Relaxed structures from a DFT study of Sc on Y's site in YOF (R-3m)

They can include metastable forms and reference structures, such as a clean host or a free molecule. Learned potentials proposed many of the starting structures, and made any amorphous part.

A periodic cell (F22O22ScY21, charge -4), relaxed in r2SCAN with forces of up to 0.14 eV/Å left:
66
Lattice="7.5924 -6.5752 0 -7.5924 -2.1917 6.2998 -1.8981 -7.6711 -6.2998" pbc="T T T"
F -0.024 -8.775 -5.673
Y 3.789 -13.106 -4.551
Y -1.852 -9.835 -4.505
Y 1.773 -9.826 -4.491
Y -0.011 -6.677 -4.479
O -1.987 -7.626 -4.059
O -0.036 -11.068 -4.023
O 3.773 -10.947 -3.981
O 5.659 -9.851 -2.281
O -3.729 -6.632 -2.274
O 0.01 -13.007 -2.201
O -5.638 -9.932 -2.239
O 1.978 -9.918 -2.219
O -2.026 -9.849 -2.223
O -0.084 -6.456 -2.213
Sc -1.693 -7.797 -1.967
Y -0.032 -10.811 -1.762
Y -5.766 -7.721 -1.774
Y 1.76 -7.719 -1.802
Y -3.825 -10.996 -1.699
Y 3.817 -11.049 -1.704
Y 5.59 -7.677 -1.695
Y -0.028 -4.327 -1.686
F 1.938 -12.081 -0.656
F -1.93 -12.049 -0.671
F 1.862 -5.476 -0.666
F -0.033 -2.176 -0.661
F -5.732 -12.055 -0.646
F -7.62 -8.778 -0.579
F -3.904 -8.811 -0.61
F 3.76 -8.762 -0.643
F -0.074 -8.717 -0.614
F -1.916 -5.374 -0.611
F 1.858 -7.678 0.6
F -1.913 -14.225 0.675
F -3.803 -11.003 0.714
F -0.036 -10.967 0.655
F -5.76 -7.665 0.704
F 5.671 -7.677 0.686
F -1.929 -7.646 0.688
F -3.844 -4.363 0.715
F 3.756 -4.36 0.689
F -0.013 -4.345 0.697
Y -1.925 -12.049 1.739
Y -3.757 -8.736 1.7
Y -5.749 -5.53 1.736
Y -1.963 -5.431 1.733
Y 0.051 -8.678 1.825
Y 3.667 -8.713 1.807
Y 1.877 -5.61 1.823
O 1.837 -9.987 2.235
O -5.608 -9.812 2.24
O -1.918 -9.867 2.3
O -7.644 -6.571 2.319
O -3.838 -6.568 2.304
O -0.136 -6.484 2.259
O 3.878 -6.518 2.259
O -1.922 -3.269 2.31
O -3.847 -8.751 4.018
O -5.718 -5.468 4.024
O -1.938 -5.501 4.03
O -0.168 -8.809 4.089
Y 0.101 -6.611 4.517
Y -5.742 -3.15 4.488
Y -3.831 -6.565 4.598
F -1.958 -7.66 5.65

A periodic cell (F44O44ScY43, charge -4), relaxed in r2SCAN:
132
Lattice="-1.8981 -1.0959 12.5995 -11.3886 2.1917 -6.2998 3.7962 -10.9587 -6.2998" pbc="T T T"
O -7.668 -8.744 -10.372
O -7.588 -4.377 -8.602
O -5.756 -7.591 -8.54
Sc -7.353 -8.923 -8.271
Y -3.91 -8.831 -8.103
Y -5.705 -5.474 -8.011
F -1.87 -9.886 -6.983
F -3.797 -6.587 -6.992
F -9.47 -3.314 -6.978
F -7.596 -6.456 -6.929
F -7.641 -8.773 -5.665
F -3.798 -8.791 -5.72
F -9.486 1.065 -5.685
F 0.03 -8.775 -5.632
F -9.544 -5.491 -5.599
F -5.656 -5.456 -5.612
F -1.881 -5.477 -5.634
F -7.574 -2.231 -5.619
Y -7.623 -6.604 -4.601
Y 0.041 -6.577 -4.553
Y -9.489 -3.335 -4.561
Y -5.682 -3.309 -4.564
Y 1.873 -9.878 -4.55
Y -5.611 -9.823 -4.515
Y -1.99 -9.831 -4.511
Y -3.794 -6.707 -4.511
Y -7.661 0.024 -4.525
O -5.796 -7.627 -4.072
O -1.787 -7.63 -4.072
O -9.485 -1.215 -4.056
O 1.921 -7.691 -3.998
O -7.586 -4.406 -4.019
O -3.779 -4.393 -4.009
O -5.686 -1.113 -4.015
O 1.986 -9.92 -2.282
O -7.601 -6.595 -2.288
O 0.021 -6.604 -2.28
O -9.492 -3.31 -2.291
O -5.699 -3.308 -2.299
O -1.87 -3.302 -2.295
O -3.773 -0.017 -2.3
O -1.778 -9.953 -2.241
O -5.794 -9.945 -2.242
O -3.796 -6.485 -2.24
O -7.507 -0.069 -2.249
O -11.504 -0.021 -2.241
Y -1.979 -7.755 -1.812
Y -5.61 -7.742 -1.799
Y -7.597 -4.412 -1.75
Y -1.879 -1.111 -1.751
Y -9.504 -0.992 -1.787
Y -9.469 -7.689 -1.73
Y 1.922 -7.74 -1.73
Y -3.788 -4.378 -1.747
Y 0.007 -4.434 -1.728
Y -5.668 -1.119 -1.731
F -7.616 -8.79 -0.671
F 0.038 -8.802 -0.685
F -9.498 -5.494 -0.688
F -5.702 -5.471 -0.68
F -1.888 -5.489 -0.679
F -7.58 -2.239 -0.687
F -3.774 -2.212 -0.696
F -0.004 -2.227 -0.676
F -3.782 -8.782 -0.61
F -9.533 1.099 -0.636
F -9.504 -1.128 0.646
F -0.022 -10.955 0.703
F -9.5 -7.667 0.673
F -5.687 -7.672 0.664
F -1.872 -7.689 0.675
F -7.607 -4.436 0.674
F -3.788 -4.4 0.677
F 0.004 -4.426 0.674
F -5.667 -1.136 0.667
F -1.901 -1.122 0.66
Y -3.768 -8.77 1.742
Y -0.011 -8.791 1.738
Y -9.472 -5.516 1.744
Y -5.703 -5.527 1.72
Y -1.893 -5.482 1.725
Y -11.374 -2.194 1.719
Y -7.595 -2.241 1.707
Y -3.785 -2.199 1.723
Y -7.591 -8.876 1.773
Y 0.084 -2.165 1.788
O -5.604 -9.829 2.236
O -7.595 -0.136 2.219
O -1.894 -9.885 2.304
O 1.875 -9.887 2.292
O -7.59 -6.601 2.293
O -3.791 -6.582 2.286
O -0.019 -6.597 2.302
O -9.497 -3.308 2.278
O -5.691 -3.328 2.261
O -1.89 -3.312 2.28
O -11.391 -0.025 2.268
O -3.787 -0.026 2.283
O -3.793 -8.781 4.019
O -0.001 -8.784 4.017
O -5.688 -5.492 4.003
O -1.912 -5.514 4.01
O -11.384 -2.228 4.003
O -7.588 -2.212 3.992
O -3.811 -2.234 3.972
Y -5.708 -3.29 4.54
Y -11.417 -0.038 4.544
Y -7.584 0.088 4.492
Y -1.916 -9.883 4.583
Y -3.815 -6.612 4.576
Y 0.006 -6.579 4.561
Y -9.477 -3.281 4.567
Y -1.93 -3.316 4.562
Y -3.707 -0.036 4.561
F 0.009 -10.985 5.604
F -1.884 -7.682 5.616
F -7.583 -4.377 5.61
F -3.817 -4.394 5.615
F -0.015 -4.414 5.6
F -5.668 -1.153 5.621
F -9.488 -1.139 5.626
F -2.003 -1.205 5.668
F 0.02 -6.591 6.973
F -1.898 -3.359 6.99
F -5.694 -3.318 6.979
F -7.562 -0.021 6.967
Y -3.795 -4.418 8.035
Y -5.707 -1.119 8.013
Y -1.867 -1.108 7.99
O -1.886 -5.496 8.594
O -3.791 -2.214 8.567
O -1.907 -1.111 10.296

A periodic cell (F44O44ScY43, charge -3, atomic moments summing to 0.6 μB), relaxed in r2SCAN:
132
Lattice="-1.8981 -1.0959 12.5995 -11.3886 2.1917 -6.2998 3.7962 -10.9587 -6.2998" pbc="T T T"
O -7.587 -8.869 -10.36
O -5.631 -7.786 -8.52
O -7.588 -4.298 -8.535
Sc -7.582 -8.527 -8.247
Y -5.786 -5.563 -8.086
Y -3.773 -8.803 -8.016
F -1.876 -9.9 -6.992
F -3.782 -6.579 -6.985
F -9.489 -3.276 -6.966
F -7.585 -6.6 -6.92
F -7.586 -8.801 -5.758
F -3.734 -8.757 -5.608
F -0.019 -8.773 -5.625
F -9.496 -5.477 -5.62
F -5.687 -5.478 -5.622
F -1.894 -5.47 -5.621
F -7.589 -2.191 -5.604
F -9.471 1.074 -5.629
Y -1.883 -9.878 -4.56
Y -5.748 -9.842 -4.573
Y -3.779 -6.575 -4.576
Y -9.475 -3.308 -4.565
Y -5.698 -3.314 -4.582
Y -7.595 0.01 -4.575
Y 1.99 -9.827 -4.505
Y -7.588 -6.666 -4.547
Y -0.017 -6.576 -4.549
O -1.893 -7.68 -3.997
O -5.625 -7.649 -4.047
O 1.813 -7.636 -4.043
O -7.591 -4.396 -4.015
O -3.787 -4.383 -4.01
O -9.483 -1.106 -4.004
O -5.683 -1.109 -4.026
O -5.629 -9.903 -2.275
O -1.895 -9.873 -2.291
O -3.791 -6.585 -2.289
O 0.005 -6.586 -2.272
O -7.582 -6.517 -2.264
O -9.491 -3.279 -2.287
O -5.689 -3.297 -2.303
O -1.895 -3.303 -2.283
O -7.569 -0.024 -2.317
O -3.792 -0.012 -2.297
O -11.381 0.08 -2.265
O 1.856 -9.982 -2.221
Y 1.999 -7.756 -1.778
Y -9.436 -7.71 -1.785
Y -5.736 -7.714 -1.768
Y -5.689 -1.112 -1.754
Y -1.883 -7.679 -1.732
Y -7.6 -4.372 -1.73
Y -3.795 -4.406 -1.742
Y 0.023 -4.403 -1.724
Y -1.897 -1.11 -1.727
Y -9.511 -1.044 -1.726
F -3.775 -8.779 -0.682
F -0.007 -8.782 -0.685
F -9.492 -5.478 -0.684
F -5.669 -5.47 -0.686
F -1.898 -5.487 -0.676
F -7.575 -2.177 -0.693
F -3.809 -2.21 -0.694
F 0.002 -2.214 -0.675
F -7.582 -8.775 -0.64
F -9.363 1.019 -0.625
F -9.488 -7.675 0.604
F -0.05 -10.947 0.701
F -5.664 -7.674 0.667
F -1.899 -7.666 0.689
F -7.581 -4.377 0.667
F -3.761 -4.378 0.685
F -0.004 -4.409 0.694
F -9.486 -1.155 0.69
F -5.68 -1.107 0.677
F -1.91 -1.121 0.673
Y -3.815 -8.775 1.738
Y -0.017 -8.761 1.722
Y -5.665 -5.475 1.726
Y -11.37 -2.238 1.743
Y -7.603 -2.208 1.728
Y -3.784 -2.179 1.739
Y -7.672 -8.731 1.8
Y -9.483 -5.594 1.798
Y -1.888 -5.477 1.76
Y 0.012 -2.215 1.752
O 1.833 -9.838 2.245
O -7.493 -6.535 2.249
O -5.687 -9.869 2.293
O -1.912 -9.868 2.298
O -3.775 -6.581 2.295
O 0.003 -6.573 2.301
O -9.478 -3.315 2.298
O -5.688 -3.288 2.277
O -1.888 -3.292 2.308
O -11.376 -0.083 2.257
O -7.586 -0.012 2.271
O -3.788 -0.009 2.296
O -3.779 -8.769 4.019
O 0.006 -8.773 4.006
O -5.685 -5.489 4.008
O -1.888 -5.476 4.025
O -11.387 -2.189 4.018
O -7.576 -2.2 3.999
O -3.806 -2.223 3.993
Y -7.573 -0.014 4.547
Y -11.382 0.054 4.531
Y -1.876 -9.868 4.574
Y -3.802 -6.573 4.566
Y 0.016 -6.587 4.579
Y -9.489 -3.267 4.567
Y -5.697 -3.324 4.555
Y -1.865 -3.239 4.585
Y -3.799 -0.042 4.582
F -0.004 -10.968 5.615
F -1.896 -7.676 5.617
F -7.578 -4.374 5.626
F -3.794 -4.382 5.622
F 0.01 -4.372 5.599
F -9.467 -1.099 5.619
F -5.699 -1.13 5.624
F -2.021 -1.181 5.688
F -0.007 -6.572 6.974
F -1.884 -3.351 7.001
F -5.681 -3.3 6.99
F -7.579 -0.006 6.983
Y -3.778 -4.373 8.043
Y -5.676 -1.104 8.037
Y -1.819 -1.072 8.031
O -1.901 -5.492 8.611
O -3.783 -2.198 8.584
O -1.944 -1.14 10.329

A periodic cell (F44O44ScY43, charge -1, atomic moments summing to 0.6 μB), relaxed in r2SCAN:
132
Lattice="-1.8981 -1.0959 12.5995 -11.3886 2.1917 -6.2998 3.7962 -10.9587 -6.2998" pbc="T T T"
O -7.595 -8.776 -10.285
O -5.776 -7.738 -8.58
O -7.59 -4.4 -8.595
Sc -7.598 -8.754 -8.187
Y -3.825 -8.801 -8.027
Y -5.713 -5.516 -8.034
F -1.898 -9.875 -6.979
F -7.589 -6.585 -6.993
F -3.831 -6.608 -7
F -9.481 -3.303 -6.99
F -7.585 -8.78 -5.654
F -3.776 -8.766 -5.601
F 0.003 -8.784 -5.611
F -9.489 -5.494 -5.622
F -5.686 -5.491 -5.618
F -1.911 -5.503 -5.617
F -7.581 -2.2 -5.621
F -9.495 1.099 -5.62
Y -5.707 -9.87 -4.6
Y -1.897 -9.871 -4.557
Y 1.907 -9.886 -4.568
Y -7.595 -6.595 -4.594
Y -3.795 -6.588 -4.565
Y 0.008 -6.593 -4.567
Y -5.701 -3.303 -4.567
Y -7.573 0.002 -4.568
Y -9.525 -3.271 -4.531
O -5.691 -7.683 -4.018
O -1.889 -7.68 -4.003
O 1.901 -7.698 -4.002
O -7.589 -4.399 -4.018
O -3.793 -4.397 -4.01
O -9.428 -1.065 -4.035
O -5.683 -1.11 -4.01
O -5.696 -9.874 -2.299
O -1.891 -9.879 -2.286
O 1.979 -9.919 -2.282
O -7.589 -6.597 -2.305
O -3.791 -6.59 -2.296
O 0.012 -6.594 -2.289
O -9.434 -3.323 -2.265
O -5.684 -3.3 -2.293
O -1.894 -3.3 -2.298
O -7.581 -0.012 -2.297
O -3.791 -0.01 -2.289
O -11.381 0.177 -2.236
Y -9.545 -1.104 -1.764
Y -9.493 -7.675 -1.747
Y -5.695 -7.687 -1.745
Y -1.89 -7.685 -1.729
Y 1.92 -7.701 -1.725
Y -7.579 -4.404 -1.74
Y -3.789 -4.396 -1.732
Y 0.003 -4.4 -1.739
Y -5.7 -1.106 -1.736
Y -1.889 -1.106 -1.736
F -7.592 -8.776 -0.691
F -3.798 -8.778 -0.693
F 0.026 -8.797 -0.709
F -9.485 -5.503 -0.681
F -5.686 -5.501 -0.689
F -1.895 -5.492 -0.69
F -7.582 -2.199 -0.678
F -3.794 -2.203 -0.689
F 0.002 -2.204 -0.688
F -9.444 1.068 -0.663
F 0.003 -4.394 0.643
F -0.011 -10.972 0.686
F -9.49 -7.694 0.684
F -5.698 -7.686 0.679
F -1.893 -7.692 0.673
F -7.59 -4.41 0.69
F -3.801 -4.397 0.68
F -9.491 -1.122 0.698
F -5.692 -1.099 0.691
F -1.892 -1.092 0.679
Y -7.6 -8.793 1.732
Y -3.794 -8.767 1.74
Y 0.002 -8.79 1.732
Y -9.488 -5.499 1.729
Y -5.687 -5.498 1.737
Y -11.385 -2.204 1.74
Y -7.598 -2.204 1.728
Y -3.81 -2.194 1.733
Y -1.856 -5.459 1.771
Y 0.003 -2.257 1.779
O -5.702 -9.856 2.299
O -1.905 -9.876 2.293
O 1.904 -9.881 2.279
O -7.592 -6.609 2.297
O -3.795 -6.587 2.288
O 0 -6.64 2.268
O -9.489 -3.31 2.295
O -5.703 -3.306 2.288
O -1.955 -3.256 2.265
O -11.387 -0.012 2.288
O -7.593 -0.009 2.287
O -3.787 0.004 2.303
O -3.804 -8.787 4.014
O 0.001 -8.777 4.005
O -5.708 -5.499 4.009
O -1.952 -5.515 4.036
O -11.386 -2.204 4.009
O -7.592 -2.203 4.008
O -3.801 -2.206 4.008
Y 0.002 -6.532 4.535
Y -1.834 -3.296 4.535
Y -1.897 -9.865 4.565
Y -3.81 -6.595 4.567
Y -9.487 -3.304 4.571
Y -5.686 -3.305 4.564
Y -11.392 -0.007 4.565
Y -7.591 -0.009 4.557
Y -3.763 -0.034 4.572
F 0.004 -10.966 5.611
F -1.898 -7.691 5.624
F -7.595 -4.405 5.609
F -3.802 -4.392 5.619
F -9.487 -1.102 5.607
F -5.694 -1.11 5.615
F -1.915 -1.106 5.62
F 0.003 -4.375 5.66
F 0.005 -6.589 6.988
F -5.699 -3.302 6.983
F -1.896 -3.306 6.989
F -7.587 0 6.98
Y -3.795 -4.391 8.023
Y -5.689 -1.109 8.036
Y -1.881 -1.105 7.999
O -1.9 -5.499 8.586
O -3.791 -2.203 8.585
O -1.895 -1.105 10.298

A periodic cell (F44O44ScY43, charge +3, atomic moments summing to 0.9 μB), relaxed in r2SCAN with forces of up to 0.24 eV/Å left:
132
Lattice="-1.8981 -1.0959 12.5995 -11.3886 2.1917 -6.2998 3.7962 -10.9587 -6.2998" pbc="T T T"
O -8.136 -8.44 -9.667
O -5.814 -7.83 -8.62
O -7.586 -4.356 -8.588
Y -3.757 -8.786 -8.036
Y -5.717 -5.492 -8.017
Sc -7.33 -8.939 -7.75
F -7.676 -6.657 -7.059
F -1.912 -9.869 -6.994
F -3.859 -6.621 -7.04
F -9.486 -3.263 -6.98
F -7.542 -8.789 -5.654
F -0.085 -8.722 -5.679
F -3.792 -8.775 -5.607
F -9.51 -5.467 -5.633
F -5.728 -5.512 -5.641
F -1.929 -5.495 -5.639
F -7.582 -2.188 -5.609
F -9.885 1.313 -5.254
Y 1.685 -9.731 -4.836
Y -7.577 -6.574 -4.562
Y -3.805 -6.574 -4.573
Y -0.039 -6.522 -4.572
Y -5.695 -3.291 -4.552
Y -5.677 -9.876 -4.518
Y -1.953 -9.86 -4.547
Y -9.467 -3.328 -4.535
Y -7.579 -0.022 -4.527
O -5.696 -7.678 -4.009
O -1.892 -7.673 -4.004
O 1.857 -7.701 -3.977
O -7.582 -4.399 -3.995
O -3.807 -4.391 -4.014
O -9.495 -1.145 -3.998
O -5.71 -1.098 -3.987
O 2.294 -10.081 -2.552
O -5.703 -9.865 -2.278
O -1.937 -9.878 -2.256
O -7.585 -6.586 -2.285
O -3.784 -6.578 -2.301
O 0 -6.528 -2.282
O -9.472 -3.321 -2.254
O -5.676 -3.283 -2.263
O -1.905 -3.274 -2.298
O -7.6 -0.005 -2.276
O -3.8 -0.001 -2.295
O -11.316 0.159 -2.309
Y -9.468 -7.672 -1.758
Y -1.903 -7.658 -1.753
Y -0.022 -4.348 -1.756
Y -1.903 -1.099 -1.766
Y -5.68 -7.661 -1.744
Y 1.916 -7.5 -1.703
Y -7.567 -4.401 -1.708
Y -3.791 -4.388 -1.729
Y -9.45 -1.139 -1.714
Y -5.681 -1.102 -1.71
F 0.305 -8.934 -0.982
F -7.561 -8.795 -0.659
F -3.808 -8.743 -0.667
F -5.678 -5.484 -0.676
F -1.914 -5.476 -0.674
F -7.578 -2.19 -0.659
F 0.028 -2.207 -0.661
F -9.491 -5.567 -0.624
F -3.723 -2.138 -0.62
F -9.457 1.069 -0.632
F -1.757 -7.741 0.598
F -0.019 -10.938 0.665
F -5.694 -7.641 0.701
F -7.591 -4.398 0.707
F -3.802 -4.353 0.713
F -0.005 -4.41 0.69
F -9.494 -1.102 0.697
F -5.668 -1.08 0.727
F -9.5 -7.872 0.78
F -1.717 -0.978 0.799
Y -3.763 -8.772 1.707
Y -7.443 -8.667 1.696
Y -9.485 -5.457 1.741
Y -5.673 -5.45 1.741
Y -1.897 -5.507 1.737
Y -0.012 -2.381 1.707
Y -11.388 -2.182 1.725
Y 0.028 -8.775 1.755
Y -7.605 -2.188 1.754
Y -3.809 -2.197 1.753
O -5.664 -9.85 2.276
O -1.893 -9.862 2.272
O 1.927 -9.872 2.274
O -7.591 -6.571 2.321
O -3.768 -6.591 2.264
O 0.006 -6.579 2.308
O -9.494 -3.292 2.298
O -5.705 -3.272 2.319
O -1.9 -3.3 2.316
O -11.402 0.016 2.291
O -7.599 -0.008 2.317
O -3.773 0.062 2.345
O -3.802 -8.763 3.991
O 0.016 -8.772 3.989
O -5.701 -5.503 4.007
O -1.899 -5.466 4.015
O -11.397 -2.182 3.988
O -3.811 -2.214 4.017
O -7.632 -2.172 4.058
Y -1.923 -9.845 4.505
Y -11.418 0.013 4.528
Y -3.792 -6.577 4.558
Y -0.006 -6.581 4.575
Y -9.501 -3.256 4.582
Y -5.73 -3.325 4.587
Y -1.909 -3.281 4.584
Y -3.934 -0.101 4.613
Y -7.631 0.01 4.603
F -1.856 -0.975 5.543
F -0.044 -10.931 5.552
F -1.891 -7.663 5.601
F -7.598 -4.418 5.61
F -3.799 -4.377 5.61
F 0.002 -4.331 5.573
F -5.697 -1.124 5.616
F -9.67 -1.007 5.736
F -1.899 -3.237 6.948
F 0.001 -6.573 6.996
F -5.717 -3.29 6.992
F -7.594 -0.027 6.98
Y -3.823 -4.375 8.017
Y -5.712 -1.109 8.045
Y -1.913 -1.095 8.021
O -1.918 -5.452 8.565
O -3.8 -2.183 8.577
O -1.914 -1.09 10.305

A periodic cell (F22O22ScY21, charge +3, net moment 1 μB), relaxed in HSE06 with forces of up to 0.10 eV/Å left:
66
Lattice="7.5924 -6.5752 0 -7.5924 -2.1917 6.2998 -1.8981 -7.6711 -6.2998" pbc="T T T"
F -0.182 -8.672 -5.395
Y 3.566 -13.004 -4.863
Y -1.907 -10.002 -4.588
Y 1.847 -9.811 -4.526
O -0.039 -11.005 -4
O 1.912 -7.62 -3.99
O -2.157 -7.526 -4.028
O 1.958 -14.142 -3.887
O 3.723 -11.003 -3.942
O -2.835 -7.121 -2.992
O -5.701 -9.877 -2.262
O 5.707 -9.85 -2.292
O 1.862 -9.809 -2.271
O -1.799 -9.681 -2.269
O -0.125 -6.744 -2.276
O -0.047 -13.169 -2.243
Y 5.715 -7.663 -1.755
Y 0.006 -10.968 -1.74
Y -3.792 -10.912 -1.702
Y 3.805 -10.756 -1.676
Y -5.846 -7.772 -1.657
Y 1.921 -7.638 -1.721
Y -0.042 -4.428 -1.736
Sc -1.599 -7.846 -1.361
F 2.275 -12.257 -1.028
F -2.161 -5.694 -0.86
F -3.722 -8.468 -0.822
F -1.924 -11.981 -0.691
F 3.805 -8.723 -0.688
F 1.808 -5.518 -0.722
F -5.789 -11.988 -0.604
F -7.596 -8.796 -0.633
F 0.061 -8.787 -0.555
F 0.013 -2.234 -0.647
F 0.156 -11.102 0.599
F 3.674 -4.361 0.615
F -1.947 -14.248 0.695
F -3.817 -10.894 0.688
F -1.823 -7.696 0.705
F -5.729 -7.648 0.703
F 5.703 -7.619 0.703
F -0.121 -4.433 0.664
F -3.798 -4.317 0.71
F 1.97 -7.635 0.781
Y -1.893 -12.066 1.739
Y -7.488 -8.709 1.738
Y -3.758 -8.766 1.759
Y 0.052 -8.768 1.826
Y 3.809 -8.743 1.795
Y -5.685 -5.465 1.781
Y -1.935 -5.467 1.787
Y 1.854 -5.512 1.785
O -1.842 -9.89 2.277
O -7.605 -6.607 2.336
O -3.798 -6.573 2.282
O -0.035 -6.568 2.335
O 1.917 -9.865 2.351
O -1.876 -3.261 2.351
O -3.78 -8.757 3.986
O -5.739 -5.5 3.999
O -1.955 -5.419 4.032
O 0.002 -8.755 4.06
Y -3.849 -6.552 4.519
Y -0.051 -6.541 4.572
Y -5.718 -3.321 4.59
F -1.958 -7.63 5.54

A periodic cell (F22O22ScY21, charge +2), relaxed in HSE06 with forces of up to 0.33 eV/Å left:
66
Lattice="7.5924 -6.5752 0 -7.5924 -2.1917 6.2998 -1.8981 -7.6711 -6.2998" pbc="T T T"
F -0.129 -8.696 -5.482
Y 3.66 -13.072 -4.791
Y -1.935 -9.908 -4.551
Y 1.85 -9.823 -4.532
O -2.014 -7.605 -4.053
O -0.045 -10.972 -4.002
O 1.886 -7.624 -3.989
O 1.928 -14.167 -3.9
O 3.739 -10.987 -3.95
O -2.859 -7.106 -2.961
O -5.721 -9.892 -2.264
O 1.867 -9.818 -2.27
O 5.706 -9.825 -2.296
O -0.05 -13.151 -2.247
O -1.838 -9.727 -2.247
O -0.1 -6.696 -2.234
Y 5.709 -7.647 -1.764
Y -0.008 -10.953 -1.75
Y -3.8 -10.917 -1.713
Y 3.82 -10.767 -1.703
Y -5.847 -7.782 -1.675
Y 1.905 -7.639 -1.725
Y -0.049 -4.418 -1.715
Sc -1.663 -7.812 -1.464
F 2.337 -12.298 -1.079
F -3.773 -8.533 -0.765
F -2.1 -5.593 -0.78
F -1.934 -11.982 -0.683
F -7.615 -8.786 -0.654
F 3.791 -8.733 -0.701
F 1.841 -5.498 -0.697
F -0.01 -2.203 -0.652
F -5.769 -12.023 -0.626
F 0.037 -8.796 -0.594
F 0.167 -11.118 0.58
F -1.935 -14.212 0.673
F -3.835 -10.902 0.688
F -1.847 -7.679 0.653
F -5.756 -7.625 0.702
F 5.647 -7.64 0.676
F -0.095 -4.409 0.673
F 3.727 -4.376 0.655
F -3.843 -4.322 0.707
F 1.946 -7.644 0.753
Y -1.9 -12.067 1.739
Y -3.789 -8.755 1.742
Y 0.029 -8.751 1.791
Y -7.571 -8.723 1.777
Y 3.788 -8.749 1.789
Y -5.695 -5.478 1.801
Y -1.931 -5.461 1.758
Y 1.866 -5.483 1.775
O -1.859 -9.876 2.254
O 1.885 -9.862 2.344
O -3.797 -6.571 2.288
O -0.032 -6.56 2.314
O -1.894 -3.258 2.335
O -7.619 -6.6 2.352
O -3.788 -8.757 3.986
O -0.009 -8.745 4.034
O -5.733 -5.502 4.015
O -1.943 -5.426 4.019
Y -3.832 -6.556 4.539
Y -0.049 -6.539 4.561
Y -5.736 -3.319 4.592
F -1.935 -7.637 5.559

A periodic cell (F22O22ScY21), relaxed in HSE06:
66
Lattice="7.5924 -6.5752 0 -7.5924 -2.1917 6.2998 -1.8981 -7.6711 -6.2998" pbc="T T T"
F -0.017 -8.767 -5.606
Y 3.791 -13.153 -4.561
Y -1.899 -9.862 -4.561
Y 1.898 -9.861 -4.549
O 3.788 -10.984 -3.989
O -0.013 -10.946 -3.98
O -1.901 -7.668 -3.996
O 1.884 -7.662 -3.994
O 0.006 -13.142 -2.284
O -5.701 -9.864 -2.305
O 1.911 -9.866 -2.296
O 5.69 -9.859 -2.308
O -1.897 -9.742 -2.286
O -3.691 -6.638 -2.283
O -0.103 -6.644 -2.287
Sc -1.898 -7.674 -1.927
Y 5.686 -7.664 -1.753
Y 3.821 -10.979 -1.729
Y -3.798 -10.935 -1.739
Y 0.004 -10.928 -1.729
Y -5.667 -7.681 -1.727
Y 1.881 -7.681 -1.737
Y -0.023 -4.406 -1.728
F 1.937 -12.065 -0.713
F -5.697 -12.044 -0.688
F -1.906 -12.011 -0.713
F -7.588 -8.771 -0.69
F -3.828 -8.792 -0.671
F 0.035 -8.787 -0.666
F 3.799 -8.771 -0.689
F 1.86 -5.501 -0.719
F -1.894 -5.44 -0.675
F -0.011 -2.196 -0.694
F -1.898 -14.238 0.681
F -3.806 -10.981 0.714
F 0.007 -10.996 0.692
F -5.706 -7.662 0.696
F -1.899 -7.667 0.672
F 1.923 -7.654 0.707
F 5.699 -7.664 0.695
F -3.799 -4.371 0.705
F 0.017 -4.377 0.7
F 3.768 -4.384 0.689
Y -1.901 -12.06 1.747
Y -7.591 -8.768 1.739
Y -3.786 -8.757 1.721
Y -0.016 -8.753 1.716
Y 3.792 -8.767 1.745
Y -1.898 -5.491 1.727
Y -5.701 -5.48 1.755
Y 1.9 -5.474 1.764
O -1.897 -9.866 2.285
O 1.888 -9.86 2.293
O -7.597 -6.598 2.318
O -3.799 -6.572 2.296
O 0.003 -6.57 2.297
O 3.813 -6.56 2.319
O -1.882 -3.281 2.308
O -3.8 -8.767 3.999
O -0.011 -8.759 3.999
O -5.706 -5.483 4.006
O -1.901 -5.475 4.003
Y -5.709 -3.287 4.548
Y -3.798 -6.573 4.551
Y 0 -6.568 4.551
F -1.907 -7.665 5.618

A periodic cell (F22O22ScY21, charge -1, net moment 1 μB), relaxed in HSE06 with forces of up to 0.13 eV/Å left:
66
Lattice="7.5924 -6.5752 0 -7.5924 -2.1917 6.2998 -1.8981 -7.6711 -6.2998" pbc="T T T"
F 0 -8.772 -5.621
Y 1.885 -9.849 -4.556
Y 3.82 -13.136 -4.531
Y -1.908 -9.864 -4.549
O -1.906 -7.71 -4.063
O -0.018 -10.951 -3.995
O 3.753 -10.955 -4.013
O 1.895 -7.662 -4.012
O -0.013 -13.133 -2.287
O -5.717 -9.868 -2.309
O 1.904 -9.873 -2.309
O 5.684 -9.825 -2.277
O -1.904 -9.747 -2.294
O -3.821 -6.652 -2.265
O 0.017 -6.652 -2.272
Sc -1.903 -7.49 -1.961
Y 3.832 -11.009 -1.766
Y -0.052 -4.433 -1.76
Y -3.78 -10.903 -1.74
Y -0.022 -10.899 -1.736
Y -5.706 -7.683 -1.727
Y 1.903 -7.697 -1.741
Y 5.685 -7.658 -1.743
F -5.695 -12.042 -0.697
F -1.911 -12.011 -0.717
F 1.906 -12.041 -0.693
F -7.608 -8.772 -0.686
F 3.785 -8.779 -0.683
F -1.904 -5.512 -0.665
F 1.879 -5.48 -0.699
F -0.009 -2.189 -0.689
F -3.877 -8.805 -0.645
F 0.068 -8.797 -0.644
F -1.897 -14.213 0.653
F -3.794 -10.987 0.705
F -0.017 -10.99 0.696
F -1.906 -7.676 0.694
F 5.67 -7.67 0.683
F -5.726 -7.648 0.698
F 1.919 -7.646 0.706
F -3.786 -4.384 0.695
F -0.012 -4.389 0.685
F 3.771 -4.379 0.682
Y -3.793 -8.766 1.719
Y -0.026 -8.764 1.711
Y 3.787 -8.756 1.742
Y -5.7 -5.475 1.746
Y -1.902 -5.488 1.744
Y -1.907 -12.088 1.775
Y -7.626 -8.749 1.769
Y 1.901 -5.472 1.753
O -1.904 -9.867 2.294
O 1.883 -9.858 2.283
O -7.569 -6.561 2.3
O -3.801 -6.572 2.297
O -0.002 -6.572 2.291
O 3.792 -6.563 2.304
O -1.901 -3.28 2.304
O -3.794 -8.757 4.006
O -0.013 -8.755 3.998
O -5.705 -5.479 4.006
O -1.903 -5.471 4.005
Y -0.007 -6.56 4.546
Y -5.716 -3.294 4.548
Y -3.808 -6.567 4.557
F -1.901 -7.656 5.626
